Simulation summary

| Crystal | Space group | System | Theory | Remark | Ionization potential [eV] | observed |
|---|---|---|---|---|---|---|
| yttrium aluminum nitride (YAl₃N₄) | #12 | (100) surface, 19.8 Å film | PBE | - | 3.65 | - |
| zinc-blende ZnSe | F-43m | (110) surface, 10.1 Å film | PBE | - | 5.69 | ionisation energy = 6.82 eV ((110) face) |
| rutile SnO2 | P42/mnm | (110) surface, 6.8 Å film | HSE06@PBE | - | 9.11 | SnO2 (P42/mnm): ionisation energy = 8.6 eV |
| ordered AlSe₀.₅S₀.₅ | - | sheet | PBEsol | - | 6.04 | - |
| ordered GaTe₀.₅Se₀.₅ | #186 | sheet, 1 layer | PBE+D3(BJ) | doubtful | 5.06 | - |
| ordered Mo₀.₂₅W₀.₇₅S₂ | - | sheet | LAK | - | 5.98 | - |
| (010) InGa₂PSb₂ surface | #44 | 4.3 Å film | PBEsol | - | 4.50 | - |
| (100) Cd₃SeTe₂ surface | #119 | 9.0 Å film | AM05 | - | 5.24 | - |
| MoSSe | #164 | sheet, 2 layers | optB88-vdW | - | 6.03 | - |
| niobium nitride (NbN) | #109 | (110) surface, 7.2 Å film | r2SCAN+rVV10 | - | 2.87 | - |
| (100) ordered Sn₀.₅Ge₀.₅O₂ surface | #113 | 7.0 Å film | PBE+D3(BJ) | - | 8.01 | - |
| stishovite (SiO2) | P42/mnm | (100) surface, 8.4 Å film | RPBE+D3 | - | 8.54 | SiO2 (amorphous): ionisation energy = 9.4 eV |
| (100) IrSbTe surface | #29 | 6.4 Å film | PBEsol | - | 4.86 | - |
| orthorhombic SiP | #36 | sheet, 1 layer | PBE+D3(BJ) | - | 5.75 | - |
| (11-20) ordered Mg₀.₂₅Zn₀.₇₅O surface | #156 | 6.5 Å film | vdW-DF-C09 | - | 5.97 | - |
| Ga2Al3As5 | I-4m2 | (100) surface, 8.1 Å film | PBE | - | 5.20 | - |
| zinc-blende GaSb | F-43m | (110) surface, 8.6 Å film | r2SCAN | - | 4.71 | ionisation energy = 4.91 eV ((110) face) |
| calcium chloride (CaCl₂) | #225 | (110) surface, 9.4 Å film | PBEsol | - | 6.31 | - |
| zinc tin antimonide (ZnSnSb₂) | - | (110) film, about 9 Å thick | HSE06@PBE | - | 4.73 | - |
| (11-20) rhombohedral Al₄C₃ surface | - | 8.4 Å film | PBE | - | 4.76 | - |
| (11-20) PbCdSSe surface | #160 | 4.2 Å film | PBE0@PBE | - | 6.23 | - |
| (11-20) GeSnSTe surface | #160 | 4.2 Å film | LDA | - | 5.06 | - |
| zirconium selenide (ZrSe₂) | #194 | sheet, 3 layers | PBE | - | 5.77 | ZrSe2 (P-3m1): ionisation energy = 6.12 eV (single crystal, (001) face, photoemission) |
| ordered Mg₀.₅Zn₀.₅O | - | (110) film, about 8 Å thick ({100} on the underlying cubic axes), with Ge for the outermost Zn | PBEsol | - | 4.39 | - |